First-principles data

Ga2Al3PAs4 (I-4m2) by PET-MAD-S 1.6 (machine-learned potential) -> second-order elastic constant C44 53.52 GPa
Hf2Ti6C5 (R-3m) by SevenNet-l3i5 (machine-learned potential) -> second-order elastic constant C44 73.08 GPa, ω_max(Γ) of the simulation cell 731.0 1/cm, ΔH_mix relative to Hf8C5 (R-3m) and Ti8C5 (R-3m) 28.65 meV atom⁻¹, polycrystalline Poisson's ratio ν (Hill average) 0.282, longitudinal sound velocity vl (polycrystalline) 6.325 km/s, aggregate shear-wave velocity VS 3.484 km/s
In2CTe (R3m) by PET-MAD-S 1.6 (machine-learned potential) -> second-order elastic constant C44 15.46 GPa
ZrMn4Al8 (I4/mmm) by PET-OMat-S (machine-learned potential) -> second-order elastic constant C44 73.02 GPa, polycrystalline Poisson's ratio ν (Hill average) 0.223
InGaAl2O6 (R3) by SevenNet-0 (machine-learned potential) -> second-order elastic constant C44 59.00 GPa, ω_max(Γ) of the simulation cell 668.0 1/cm, ΔH_mix relative to GaAlO3 (R3) and InAlO3 (R3) -0.399 meV atom⁻¹
Ge5SiN8 (I-4) by SevenNet-0 (machine-learned potential) -> second-order elastic constant C44 135.0 GPa, polycrystalline Poisson's ratio ν (Hill average) 0.279, empirically predicted hardness HV 14.63 GPa
HfTi2N3 (I4/mmm) by PET-MAD-S 1.6 (machine-learned potential) -> second-order elastic constant C44 111.2 GPa, polycrystalline Poisson's ratio ν (Hill average) 0.245, longitudinal sound velocity vl (polycrystalline) 7.185 km/s, aggregate shear-wave velocity VS 4.174 km/s, elastic-constant Debye temperature TD 632.1 K
TiAlGa2O6 (R3) by MACE-MPA-0 (machine-learned potential) -> second-order elastic constant C44 71.29 GPa, ω_max(Γ) of the simulation cell 612.7 1/cm, ΔH_mix relative to AlGa3O6 (R3) and Ti3AlO6 (R3) 20.93 meV atom⁻¹, polycrystalline Poisson's ratio ν (Hill average) 0.311, longitudinal sound velocity vl (polycrystalline) 7.490 km/s, aggregate shear-wave velocity VS 3.925 km/s
Cd2AsBr (R3m) by PET-OMat-S+D3(BJ) (machine-learned potential) -> second-order elastic constant C44 3.63 GPa, polycrystalline Poisson's ratio ν (Hill average) 0.366
SnSiC2 (I-42d) by PET-OMat-S (machine-learned potential) -> second-order elastic constant C44 159.1 GPa, polycrystalline Poisson's ratio ν (Hill average) 0.197, empirically predicted hardness HV 18.45 GPa, longitudinal sound velocity vl (polycrystalline) 7.739 km/s, aggregate shear-wave velocity VS 4.752 km/s, elastic-constant Debye temperature TD 662.3 K
xenotime-type scandium arsenate by MACE-MPA-0 (machine-learned potential) -> second-order elastic constant C44 68.36 GPa, polycrystalline Poisson's ratio ν (Hill average) 0.301, longitudinal sound velocity vl (polycrystalline) 7.334 km/s, aggregate shear-wave velocity VS 3.912 km/s, elastic-constant Debye temperature TD 566.5 K
InGa2AlSb4 (P3m1) by PET-MAD-S 1.6+D3(BJ) (machine-learned potential) -> second-order elastic constant C44 20.88 GPa, polycrystalline Poisson's ratio ν (Hill average) 0.275, empirically predicted hardness HV 3.940 GPa, longitudinal sound velocity vl (polycrystalline) 3.977 km/s, aggregate shear-wave velocity VS 2.217 km/s, elastic-constant Debye temperature TD 236.4 K
YNi3Rh2 (P6/mmm) by SevenNet-l3i5 (machine-learned potential) -> second-order elastic constant C44 64.32 GPa, ω_max(Γ) of the simulation cell 289.4 1/cm, polycrystalline Poisson's ratio ν (Hill average) 0.334, longitudinal sound velocity vl (polycrystalline) 5.282 km/s, aggregate shear-wave velocity VS 2.640 km/s, elastic-constant Debye temperature TD 354.7 K
SrCdGeTe4 (P-42m) by PET-OMat-S+D3(BJ) (machine-learned potential) -> second-order elastic constant C44 14.47 GPa
LaY2 (P-6m2) by PET-OMat-S (machine-learned potential) -> second-order elastic constant C44 15.50 GPa, polycrystalline Poisson's ratio ν (Hill average) 0.281, longitudinal sound velocity vl (polycrystalline) 3.241 km/s, aggregate shear-wave velocity VS 1.790 km/s, elastic-constant Debye temperature TD 182.6 K
β-tin nitride by DFT (PBEsol) -> second-order elastic constant C44 33.79 GPa, ω_max(Γ) of the simulation cell 760.7 1/cm, polycrystalline Poisson's ratio ν (Hill average) 0.375, empirically predicted hardness HV 4.733 GPa, longitudinal sound velocity vl (polycrystalline) 5.155 km/s, aggregate shear-wave velocity VS 2.305 km/s; vs measured: Sn3N4 (Fd-3m): nanoindentation hardness 13 GPa (polycrystal, load 0.003 N, nanoindentation)
SnGeSeTe (R3m) by SevenNet-l3i5 (machine-learned potential) -> second-order elastic constant C44 15.27 GPa, polycrystalline Poisson's ratio ν (Hill average) 0.310, longitudinal sound velocity vl (polycrystalline) 3.029 km/s, aggregate shear-wave velocity VS 1.589 km/s, elastic-constant Debye temperature TD 173.0 K
In5P3As2 (R3m) by PET-MAD-S 1.6 (machine-learned potential) -> second-order elastic constant C44 23.93 GPa, polycrystalline Poisson's ratio ν (Hill average) 0.305, empirically predicted hardness HV 4.127 GPa, longitudinal sound velocity vl (polycrystalline) 4.388 km/s, aggregate shear-wave velocity VS 2.322 km/s, elastic-constant Debye temperature TD 258.4 K
RbLi4La (P6/mmm) by PET-OMat-S (machine-learned potential) -> second-order elastic constant C44 4.51 GPa
YInScAlO6 (R3) by MACE-MPA-0 (machine-learned potential) -> second-order elastic constant C44 76.26 GPa, ω_max(Γ) of the simulation cell 634.3 1/cm, ΔH_mix relative to Y2ScAlO6 (R3) and In2ScAlO6 (R3) 8.079 meV atom⁻¹, polycrystalline Poisson's ratio ν (Hill average) 0.288, longitudinal sound velocity vl (polycrystalline) 7.036 km/s, aggregate shear-wave velocity VS 3.837 km/s
In2AsP (P3m1) by DFT (PBE) -> second-order elastic constant C44 22.56 GPa, polycrystalline Poisson's ratio ν (Hill average) 0.282, longitudinal sound velocity vl (polycrystalline) 4.223 km/s, aggregate shear-wave velocity VS 2.326 km/s, elastic-constant Debye temperature TD 254.2 K
TiFeO3 (R32) by MACE-MPA-0 (machine-learned potential) -> second-order elastic constant C44 25.62 GPa, polycrystalline Poisson's ratio ν (Hill average) 0.417, longitudinal sound velocity vl (polycrystalline) 6.669 km/s, aggregate shear-wave velocity VS 2.519 km/s, elastic-constant Debye temperature TD 382.4 K
CdZrO3 (R32) by MACE-MPA-0 (machine-learned potential) -> second-order elastic constant C44 32.60 GPa, polycrystalline Poisson's ratio ν (Hill average) 0.376, longitudinal sound velocity vl (polycrystalline) 5.407 km/s, aggregate shear-wave velocity VS 2.412 km/s, elastic-constant Debye temperature TD 336.9 K
GeSi3C3Sn (P3m1) by PET-OMat-S (machine-learned potential) -> second-order elastic constant C44 78.31 GPa